Computed values

[HSE06] lanthanum manganese oxide (La2MnO4) (I4/mmm), at 16 GPa: calculated energy gap = 2.4 eV
[PBEsol] IrCoCu2Al4 intermetallic (Cmm2): average volume per atom = 13 Å³ per atom
[r2SCAN+rVV10] Nb2HfSe5Te (Cm): density ρ = 6.852 g/cm3, nearest-neighbor distance averaged over all atoms = 2.629 Å, unit-cell edge length a = 14.23 Å, b = 3.598 Å, cell parameter along the c axis = 8.868 Å, conventional unit cell angle β = 108.7 °
[BLYP] potassium magnesium iodide (K2MgI4) (I4/mmm): formation energy per atom = -1.4 eV per atom
[LDA] MoO3-II, +1.5% uniaxial strain along [001], other dimensions held: calculated smallest direct gap = 2.788 eV; vs lab value: MoO3 (orthorhombic alpha-MoO3, Pnma): smallest direct gap 3.2 eV (nanostructure, diffuse reflectance spectroscopy)
[TASK] GeSnTeSe (Cm): calculated energy gap = 0.6 eV
[HSE03] CaCu4In (F-43m): mean density of states in a window of roughly ±0.2 eV centred on EF = 0.412 states/eV per atom
[r²SCAN] HgBe3S3Se (P3m1): electron effective mass = 0.35 m_0